First-principles data

[SCAN] hexagonal titanium diboride: theoretical band gap = 0.00 eV [measured: band gap = 0 eV (a metal, no gap)]
[LDA+U] zinc(II) fluoride (ZnF2) in P42/mnm, using the NiF2 cell parameters: theoretical band gap = 4.01 eV [measured: unstrained ZnF2 (P42/mnm): band gap = 7.0 eV]
[PBE] SrZnOTe in Cmcm, on the lattice of SrNiOTe: theoretical band gap = 0.00 eV
[revPBE] zinc blende carborundum: theoretical band gap = 1.41 eV [measured: band gap = 2.39 eV (3C, 298 K)]
[HSE06@PBE] Mg3ZnO4 in Pmmm, [100] axis strained uniaxially by -2%: theoretical band gap = 5.02 eV
[RPBE] TiMn5Sn2 in Amm2 (remark: doubtful): theoretical band gap = 0.00 eV
[LDA] eta2-AlCu, [100] axis strained uniaxially by +0.8%: theoretical band gap = 0.00 eV [measured: unstrained AlCu (C2/m): band gap = 0 eV (metallic, no gap)]
[HSE06@PBE] GeSi3O8 in Cmmm, (010) biaxial strain, ε = -3%: theoretical band gap = 6.28 eV
[LAK] Zn2PbSn in Pm, (001) biaxial strain, ε = -2%: theoretical band gap = 0.00 eV
[LDA] Mg3ZnS4 in Cm: theoretical band gap = 2.65 eV
[HSE06@PBE] sodium orthothiostannate (Na4SnS4) in P-421c, [110] axis strained uniaxially by +1%: theoretical band gap = 3.04 eV [measured: unstrained Na4SnS4 (tetragonal, second modification): band gap = 3.25 eV]
[WC] GdRu2 in Fd-3m, (001) biaxial strain, ε = -2.4%: theoretical band gap = 0.00 eV
[r2SCAN] Zr2InB in P63/mmc: theoretical band gap = 0.00 eV
[GLLB-SC] Cd4ZnTe5 in Imm2, -1% biaxial strain in the (001) plane: theoretical band gap = 1.36 eV [measured: Cd0.8Zn0.2Te (alloy, F-43m): optical gap = 1.57 eV (300 K, transmission cut-on energy, optical transmission)]
[GW (G0W0 from PBE)] boron nitride (BN) in P-6m2, P-6m2 before relaxation: theoretical band gap = 5.86 eV [measured: optical gap = 6.04 eV (deep-UV cryogenic micro-photoluminescence of the exciton)]
[r2SCAN] ScGa3C3 in P-6m2: theoretical band gap = 0.00 eV